Calculated properties

When In2Al2AsSb3 [Cmm2] is calculated with PBEsol, the volume is 30 Å3/atom.
Experiment gives Ra (Im-3m) a volume of 68.22 Å³/atom (diffraction). When Ra [Im-3m] is calculated with r2SCAN+SOC, the volume is 72 Å3/atom.